## hexagonal MnAgP (space group P6̄2m, no. 189)
PBE results
remark: not the ground state
crystal density: 6.538 g cm⁻³
⟨dNN⟩: 2.548 angstrom
unit-cell parameter a: 6.707 angstrom
c lattice constant: 3.790 angstrom
average distance from the Ag site to its 4 nearest neighbors: 2.548 angstrom

## trigonal HgZnS₂ (space group P3m1, no. 156), [112̄0] axis strained uniaxially by -1%
Stillinger-Weber (force field) results
strain energy Es: 0.597 meV atom⁻¹
tension-positive uniaxial stress: -0.841 GPa

## tetragonal PtHg₂ (space group P4/mmm, no. 123), [110] axis strained uniaxially by -3%
r2SCAN results
lowest q = 0 optical phonon frequency ν_opt (minus sign if imaginary): 49.10 cm⁻¹

## Na2Te (space group Pnma)
PBE results
energy difference ΔE with respect to the P63/mmc phase: -44.55 meV atom⁻¹

## AlIn₄GaTe₃Se₃, free-standing 2D crystal, strained +0.75% along both in-plane axes
r2SCAN results
harmonic mean of the directional hole effective masses: 2.450 m0
strain energy Es: 0.879 meV atom⁻¹
average in-plane stress (tensile positive): 0.539 N/m

## W
LDA results
computed Eg: 0.0 eV
observed: band gap 0 eV (a metal, no gap)

## rhombohedral ScYGa₂N₄ (space group R3m, no. 160)
MACE-MPA-0 (machine-learned potential) results
remark: without LO-TO splitting
highest phonon wavenumber at q = 0 (without LO–TO splitting): 583 cm⁻¹

## rhombohedral CdZn₂Al₂O₆ (space group R3m, no. 160)
PBEsol results
crystal density: 5.336 g cm⁻³
⟨dNN⟩: 1.948 angstrom
unit-cell parameter a: 3.143 angstrom
c lattice constant: 42.91 angstrom
Al-site bond distance averaged over the first neighbor shell: 1.947 angstrom

## α-Sn (space group Fd-3m)
PBE results
unit-cell parameter a: 6.654 angstrom
crystal density: 5.352 g cm⁻³
⟨dNN⟩: 2.881 angstrom
closest interatomic contact involving tin: 2.881 angstrom
observed: a = 6.49 Å (grey, 293 K), density 5.77 g/cm³ (α (gray), 293 K)

## A15 Nb₃Al
PBE results
computed Eg: 0.0 eV
observed: band gap 0 eV (a metal, no gap)

## hexagonal SnGe (space group P6₃mc, no. 186)
MS2 results
remark: doubtful
density of states within about 0.2 eV of the Fermi energy: 0.023 states/eV per atom

## InS, free-standing 2D crystal, uniaxially strained by +2.4% along a shortest lattice vector
r2SCAN results
conduction-band effective mass: 0.25 m0

## monoclinic Al₄P₃As (space group Pm, no. 6)
PBEsol results
unit-cell parameter a: 9.562 angstrom
b: 3.906 angstrom
c lattice constant: 9.564 angstrom
crystal density: 2.720 g cm⁻³
⟨dNN⟩: 2.378 angstrom
lattice angle β of the conventional cell: 109.5 degrees

## rhombohedral BiAlO₃
PBE results
remark: doubtful: it includes the strain energy of another functional's geometry
formation energy from the elements: -2.0 eV/atom

## SnGeSi2O8 (space group Cmm2), +2.4% uniaxial strain along [100]
HSE06@PBE results
computed Eg^dir: 4.213 eV

## ZrSiC2 (space group P3m1)
HSE06@PBE results
computed Eg^dir: 1.426 eV

## cubic Ti₄PdPt₃Sn₄ (space group P4̄3m, no. 215)
LDA results
harmonic mean of the directional hole effective masses: 0.782 m0

## tetragonal NbAs (space group I4₁md, no. 109)
MACE-MPA-0+D3(BJ) (machine-learned potential) results
C44: 104.1 GPa
Poisson's ratio (Voigt–Reuss–Hill average): 0.303
polycrystalline longitudinal sound velocity: 6.787 km s⁻¹
aggregate shear-wave velocity VS: 3.606 km s⁻¹
elastic-constant Debye temperature TD: 467.2 K
observed: Debye temperature 450 K (Weyl semimetal phase, single crystal, calorimetric, thermal relaxation calorimetry)

## monoclinic Mg₃Zn₅O₈ (space group Cm, no. 8), (100) biaxial strain, ε = -1.5%
rigid-ion Morse (force field) results
strain energy Es: 2.944 meV atom⁻¹
average in-plane stress (tensile positive): -2.731 GPa

## monoclinic PtPdAuCd (space group P2/m, no. 10), (001) biaxial strain, ε = -1.5%
PET-OMat-S (machine-learned potential) results
average volume per atom: 17 A^3/atom

## trigonal YAlN₂ (space group P3m1, no. 156)
PBEsol results
crystal density: 4.263 g cm⁻³
⟨dNN⟩: 1.998 angstrom
unit-cell parameter a: 3.445 angstrom
c lattice constant: 10.90 angstrom
average distance from the Y site to its 4 nearest neighbors: 2.193 angstrom

## trigonal CuInTe₂ (space group P3m1, no. 156)
PBE results
C44: 12.29 GPa

## orthorhombic SrCaZrRuO₆ (space group Pmmm, no. 47)
SevenNet-0 (machine-learned potential) results
average volume per atom: 14 A^3/atom

## rhombohedral ScB₄N₅ (space group R3m, no. 160)
SevenNet-0 (machine-learned potential) results
remark: without LO-TO splitting
highest phonon wavenumber at q = 0 (without LO–TO splitting): 1267 cm⁻¹

## orthorhombic Cd₃SeTe₂ (space group Imm2, no. 44), (001) biaxial strain, ε = +0.75%
PBE results
harmonic mean of the directional hole effective masses: 0.117 m0
strain energy Es: 0.486 meV atom⁻¹
average in-plane stress (tensile positive): 0.294 GPa

## trigonal In₂SeS (space group P3m1, no. 156)
PET-OMAD-S+D3(BJ) (machine-learned potential) results
average volume per atom: 26 A^3/atom

## tetragonal AlNbO₄ (space group P4̄m2, no. 115)
r2SCAN results
average volume per atom: 10 A^3/atom

## monoclinic Pt₃Ni₅Ge₃Si₅ (space group Pm, no. 6), (001) biaxial strain, ε = +1%
PBEsol results
average volume per atom: 14 A^3/atom

## tetragonal PtCuAl₂ (space group P4/mmm, no. 123)
PBEsol results
average volume per atom: 14 A^3/atom

## MoSnS3Se (space group P3m1)
vdW-DF-cx results
computed Eg: 0.0 eV

## tetragonal Ba₂MnFeO₆ (space group P4/mmm, no. 123), (001) biaxial strain, ε = +2%
PBEsol results
density of states within about 0.2 eV of the Fermi energy: 0.297 states/eV per atom
spin polarization around the Fermi energy: 57.39 %
largest atomic spin magnetic moment: 2.690 μB
average in-plane stress (tensile positive): 5.318 GPa

## rhombohedral BiRuAl₂O₆ (space group R3, no. 146), same cell size and shape as BiRuFe₂O₆
r2SCAN results
net magnetic moment μ: 0.1 μ_B/atom